First-principles data

* rhombohedral Bi2SeS2 in R-3m: DFT (r2SCAN) electronic contribution to the dielectric constant 12.61
* tetragonal LiMgIn2 in P4/mmm: r2SCAN, from the optical spectrum Drude plasma frequency 8.16 eV
* orthorhombic KHg2 in Imma: DFT (PBEsol) line resistivity at 8 nm linewidth and 300 K (square cross-section) 58.2 μΩ cm
* rhombohedral Lu2PS in R-3m: DFT (PBEsol) bulk resistivity at room temperature 13.2 μΩ cm
* CaAsO2Cl in P21/m: r2SCAN with independent particles and HSE06's gap, at 589 nm Δn at 589 nm (for hν < direct E_g) 0.176, n at 589 nm (for ħω < direct E_g) 1.91
* rhombohedral PbInNbS2 in R3m: r2SCAN with spin-orbit coupling r2SCAN average energy separation of spin-split bands at the Fermi level 212 meV
* trigonal Pb2GeBr6 in P31m: r2SCAN+rVV10 cell volume per atom 31.1 Å³ per atom
* rhombohedral CaGa2F6 in R-3: DFT (r2SCAN) mass density 2.58 g/cm3, cohesion energy 4.53 eV per atom
* orthorhombic NaCu2NbS4 in Ama2: r2SCAN+rVV10 cell volume per atom 22.6 Å³ per atom; vs experimental value: volume 23.76 Å³/atom (293 K, diffraction)
* orthorhombic YScSi2H2 in Amm2: DFT (r2SCAN) magnetization M 0.00 μ_B/atom
* monoclinic LiGa(CN2)2 in C2/m: hybrid DFT (HSE06) calculated smallest direct gap 3.97 eV
* monoclinic Pb2HgS2I2 in C2/m: r2SCAN+rVV10 formation energy from the elements -0.58 eV per atom
* Ni2BeH in I-4m2: DFT (r2SCAN) magnetization M 0.00 μ_B/atom
* dolomite-type MgCd(CO3)2 in R-3: DFT (r2SCAN) splitting between the top two valence bands at the VBM 0.43 eV, minimum vertical separation between the two lowest conduction bands near the CBM 1.19 eV, minimum splitting between the top two valence bands near the VBM 0.02 eV
* monoclinic Li4(CN2)F2 in C2/m: an optimally tuned hybrid calculated E_g 7.71 eV
* tetragonal CaBeB2O5 in I-4, gap: HSE06, wavelength: 589, thickness: 500: DFT (r2SCAN) calculated Kane energy parameter of the lowest vertical band-to-band transition 0.33 eV
* tetragonal CsTlC4O4 in I-4m2: DFT (r2SCAN) mass density 3.98 g/cm3, cohesion energy 5.29 eV per atom
* cubic La3TlN in Pm-3m: DFT (PBEsol) calculated E_g 0.00 eV
* tetragonal lithium scandium tetrafluoride (LiScF4) in I4/mcm: DFT (r2SCAN) B_0 103 GPa
* cubic LiBa2CuH6 in Fm-3m: a calculation of effective masses (r2SCAN on HSE06's structure, without spin-orbit coupling) minimum eigenvalue of the hole effective-mass tensor 0.33 mₑ, effective hole mass m_h* along the direction of largest mass 0.33 mₑ, splitting between the top two valence bands at the VBM 1.63 eV, minimum CB to CB+1 separation ΔE_min around the CBM 2.68 eV, minimum splitting between the top two valence bands near the VBM 1.46 eV, r2SCAN mean effective mass m* of the heavier carrier type 0.50 mₑ
* AgHg2AsBr2 in P21: r2SCAN, averaged at 300 K average effective mass of holes 3.04 mₑ
* Ag2Mo2O7 in P-1: DFT (r2SCAN) calculated Kane energy parameter of the lowest vertical band-to-band transition 0.00 eV
* monoclinic PdIBr in P2_1/c: hybrid DFT (HSE06) calculated smallest direct gap 1.61 eV
* cubic LiHgBi in F-43m: DFT (r2SCAN) mass density 8.72 g/cm3, cohesion energy 1.71 eV per atom, total DOS at the Fermi energy 0.122 per eV per atom